According to PBEsol, ordered TiSi$_{0.875}$Ge$_{0.125}$ [Fmmm] has a mean atomic volume of 14.3 Å3/atom.
According to PBE+D3(BJ), In5GaTe2Se4 [P3m1] (+1.2% biaxial strain in the (0001) plane) has an out-of-plane strain normal to (0001) of -0.962 %.
At the PBE level, ordered In$_{0.5}$Ga$_{0.5}$Se$_{0.25}$Te$_{0.75}$ [Fmm2] (+1.8% shear strain between [010] and [100]) shows a strain energy of 0.415 meV per atom and a shearing stress of 0.247 GPa.
According to MS2, fcc Ti has a calculated band gap of 0.00 eV. In experiments on Ti (P63/mmc), the band gap is 0 eV (a metal, no gap).
According to r2SCAN, MnO$_{2}$ [P4$_{2}$nm] (-1.5% biaxial strain in the (001) plane) has a magnetization M of 0.00 μB/atom.
According to SevenNet-0+D3(BJ) (machine-learned potential), ordered AuCl$_{0.5}$Br$_{0.5}$ [I4$_{1}$md] (-2.4% biaxial strain in the (001) plane) has a mean atomic volume of 26.0 Å3/atom.
According to PBEsol, ordered Ge$_{0.25}$Si$_{0.75}$ [P$\bar{4}$m2] (-1.5% biaxial strain in the (001) plane) has an a-axis length of 3.830 Å, a unit cell dimension c of 5.559 Å, a ρ of 3.195 g/cm^3, an avg. NN distance r$_{NN}$ of 2.357 Å, a shortest bond length from Si to its first coordination sphere of 2.348 Å and a longest Si bond length in the first coordination shell of 2.384 Å.
At the PBE level, ScGaMgO$_{4}$ [R3m] (+4.5% biaxial strain in the (10-10) plane, other dimensions held) shows an electron effective mass of 0.38 mₑ.
At the r2SCAN level, Ti$_{3}$WSi$_{8}$ [Amm2] shows an average DOS within approximately ±0.4 eV of the Fermi level of 0.378 states/eV per atom.
At the WC level, ZrC [P-6m2] shows a calculated band gap of 0.00 eV.
According to LAK, ordered In$_{0.2}$Al$_{0.8}$N [R3m] (on the lattice of InGa4N5) has a calculated band gap of 1.79 eV. Experiment gives In0.2Al0.8N (alloy, P63mc) a band gap of 4.44 eV (film, in the basal plane, 300 K, spectroscopic ellipsometry).
At the PBEsol level, H$_{4}$NiO$_{2}$Cl$_{2}$ [C2/m] shows a maximum site-projected spin moment of 1.520 Bohr magnetons.
According to vdW-DF, Ti$_{3}$NbCo$_{8}$ [R3m] (remark: doubtful: it includes the strain energy of another functional's geometry) has a heat of formation of -0.22 eV atom⁻¹.
At the PW91 level, FeCo2 [C2/m] (+3% biaxial strain in the (001) plane, other dimensions held) shows a magnetization M of 1.99 μB/atom.
At the PBE+D3(BJ) level, ordered BiSbS$_{1.5}$Se$_{1.5}$ [R3m] (at 3 GPa) shows an a-axis length of 3.960 Å, a unit cell dimension c of 53.70 Å, a ρ of 6.795 g/cm^3, an avg. NN distance r$_{NN}$ of 2.760 Å, a shortest bond length from Sb to its first coordination sphere of 2.663 Å and a longest Sb bond length in the first coordination shell of 2.934 Å.
At the LAK level, ordered Si$_{0.5}$Ge$_{0.5}$ [R$\bar{3}$m] (+3% biaxial strain in the (10-10) plane) (remark: without LO-TO splitting) shows an ω$_{max}$(Γ) of 472 cm^-1. When Si0.5Ge0.5 (diamond-type random alloy, Fd-3m) is measured, the highest zone-centre phonon is 490 cm⁻¹ (film, 300 K, Raman scattering).
At the LDA level, Zn2Ge [Fm-3m] shows a mean atomic volume of 16.9 Å3/atom.
At the LDA level, Heusler Co2MnGa [Fm-3m] shows a mean atomic volume of 10.8 Å3/atom.
According to PBEsol, PbGe$_{2}$Te$_{3}$ [P$\bar{3}$m1] has an electron effective mass of 0.08 mₑ.
According to revPBE+D3, zinc-blende GaN (+0.8% uniaxial strain along [001]) has a strain energy of 0.308 meV per atom and a uniaxial stress (tension positive) of 1.256 GPa.
According to HSE03, Mg$_{3}$GeZn$_{2}$O$_{6}$ [P3m1] has a calculated band gap of 1.43 eV.
According to MACE-MPA-0 (machine-learned potential), CaMgPt$_{6}$O$_{8}$ [Pm$\bar{3}$] (+3% biaxial strain in the (110) plane) has a strain energy of 14.91 meV per atom and a mean in-plane normal stress in the tension-positive convention of 5.982 GPa.
According to GFN1-xTB (tight binding), ordered Ga$_{0.5}$Al$_{0.5}$P [P$\bar{4}$m2] has a mean atomic volume of 21.9 Å3/atom.
According to revPBE, KLaRuO4 [I4mm] (+4.5% biaxial strain in the (001) plane) has a density of states at the Fermi level of 1.067 states/eV per atom, a strain energy of 38.13 meV per atom and a mean in-plane normal stress in the tension-positive convention of 7.834 GPa.
According to r2SCAN, ordered Pd$_{2}$Ge$_{0.5}$Si$_{0.5}$ [Pmmn] (at 2 GPa) has an a-axis length of 4.317 Å, a b-axis lattice constant of 5.580 Å, a unit cell dimension c of 7.169 Å, a ρ of 10.12 g/cm^3, an avg. NN distance r$_{NN}$ of 2.488 Å and a shortest bond length from Pd to its first coordination sphere of 2.390 Å.
According to PBE+D3(BJ), beta-GaS [P63/mmc] (-1.5% uniaxial strain along [1-100]) has a strain energy of 1.708 meV per atom and a uniaxial stress (tension positive) of -1.550 GPa.
According to PBE0@PBE, Ga$_{2}$AlP$_{3}$ [P3m1] (+1% uniaxial strain along [0001]) has a calculated band gap of 2.87 eV.
At the MACE-MPA-0 (machine-learned potential) level, ordered HfTa$_{0.5}$Nb$_{0.5}$C$_{2}$ [C2/m] (+3% biaxial strain in the (001) plane, other dimensions held) shows a strain energy of 48.63 meV per atom and a mean in-plane normal stress in the tension-positive convention of 20.20 GPa.
At the PBEsol level, MnPtGa [P6$_{3}$/mmc] (-0.5% uniaxial strain along [1-100]) shows a magnetization M of 1.13 μB/atom. When unstrained MnPtGa (P63/mmc) is measured, the saturation moment per atom is 1.1 μB (single crystal, 2 K, SQUID-VSM magnetometry).
According to PET-OMat-S (machine-learned potential), C15 ZrMo2 [Fd-3m] (+0.8% biaxial strain in the (001) plane) has a strain energy of 1.607 meV per atom and a mean in-plane normal stress in the tension-positive convention of 1.723 GPa.
At the r2SCAN level, BVO$_{4}$ [I$\bar{4}$] shows an electron effective mass of 2.72 mₑ.
According to LDA, a 2D form of Ga$_{3}$As$_{2}$N (on the lattice of Ga3P2N) has a VBM depth below vacuum of 4.75 eV.